CuAgIrRu (P3m1, trigonal) | optB86b-vdW | volume 14 Å³/atom
rock salt NaCl, at 4 gigapascals | GGA-PBE | computed smallest direct gap 5.486 eV; vs measured: NaCl (Fm-3m) at ambient pressure: band gap = 8.81 eV
cubic BAs (F-43m) | GGA-PBE | hole mass (harmonic mean over directions) 0.231 m_e
PtMg (P-6m2, hexagonal) | GGA-PBEsol | elastic constant C13 102.0 GPa | elastic constant C33 249.7 GPa | elastic constant C44 57.47 GPa | Poisson's ratio (Hill average) 0.356 | longitudinal speed of sound in a polycrystal 4.080 km/s | transverse speed of sound in a polycrystal 1.927 km/s
Pt2Nb (Immm, orthorhombic) | DFT-LDA | volume 15 Å³/atom; vs measured: volume = 15.60 Å³/atom (diffraction)
GaHgO2 (P63/mmc, hexagonal) | GGA-PBEsol | elastic constant C33 305.6 GPa | elastic constant C44 13.78 GPa | Poisson's ratio (Hill average) 0.357
Al3P2N (P3m1) | GGA-PBEsol | shear modulus (Hill average) 47.86 GPa | Young's modulus (Hill average) 124.2 GPa | elastic constant C11 163.0 GPa | elastic constant C12 66.81 GPa | elastic constant C13 59.34 GPa | elastic constant C33 232.8 GPa
α-AlH3 | GGA-PBEsol | shear modulus (Hill average) 47.30 GPa | Young's modulus (Hill average) 99.86 GPa | elastic constant C11 86.75 GPa | elastic constant C12 -9.58 GPa | elastic constant C13 19.23 GPa
hawleyite (CdS), (001) biaxial strain, ε = -2.4% | Stillinger-Weber (force field) | volume 24 Å³/atom; vs measured: unstrained CdS (F-43m): volume = 24.81 Å³/atom (diffraction)
YAgSn (P63mc) | GGA-PBEsol | energy of formation -0.7 eV/atom
NaCl-type SrSe, -0.8% [110] uniaxial strain | GW (G₀W₀@PBE) | computed smallest direct gap 4.054 eV; vs measured: unstrained SrSe (NaCl structure, Fm-3m): smallest direct gap = 4.47 eV (2 K, at X)
BeZnS2 (P3m1), -3% biaxial strain in the (0001) plane | PET-MAD-S 1.6 (machine-learned potential) | energy relative to the unstrained cell 18.45 meV/atom | mean in-plane stress, positive in tension -6.074 GPa